First-principles data

La2Cr2CSi2 (I4/mmm) / DFT (r2SCAN) / volume 18.8 Å³ per atom
GaNiPdMn (I4̄m2), ε_biax = -1% in the (001) plane / PET-OMat-S (machine-learned potential) / volume 13.4 Å³ per atom
Sc3Cd2In (P4/mmm), +1.2% biaxial strain in the (100) plane / DFT-PBEsol / volume 21.5 Å³ per atom
Ni₂CoTi₂Si₄ (P3̄m1) / DFT (r2SCAN) / volume 13.8 Å³ per atom
AgTbLa₂ (P4/mmm) / MACE-MPA-0 (machine-learned potential) / incompressibility 36 GPa
Cu3IrGa8 (Pm-3m) / hybrid DFT (HSE06) / incompressibility 90 GPa
GaZr₃N (Cmcm), uniaxial strain ε = +2% along [001] / AM05 / electronic DOS in a window of about ±0.2 eV centered on the Fermi energy 0.593 states/eV per atom
Al₅Ni₄Ru (P4/mmm), uniaxial strain ε = +0.75% along [001] / DFT (r2SCAN) / electronic DOS in a window of about ±0.2 eV centered on the Fermi energy 0.441 states/eV per atom / strain energy E_s 0.244 meV/atom / uniaxial stress σ (positive in tension) 1.126 GPa
YO₂ (P4₂/mnm) / DFT (r2SCAN) / volume 15.7 Å³ per atom; vs experiment: YO2 (P21/c): volume 17.16 Å³/atom (diffraction)
SnHfSe₂Te₂ (Cm), lattice parameters set to HfTiSe₂Te₂ values / r²SCAN+D3(BJ) / electronic DOS in a window of about ±0.2 eV centered on the Fermi energy 0.208 states/eV per atom / G_Hill 21.38 GPa / aggregate Young's modulus Y (VRH) 55.60 GPa / VRH Poisson's ratio 0.300
ordered In₀.₅Al₀.₅P (P3m1) / GFN1-xTB (tight binding) / volume 23.8 Å³ per atom
B₂Al₄As₅P (P3m1) / DFT-PBEsol / ΔH_f -0.13 eV atom⁻¹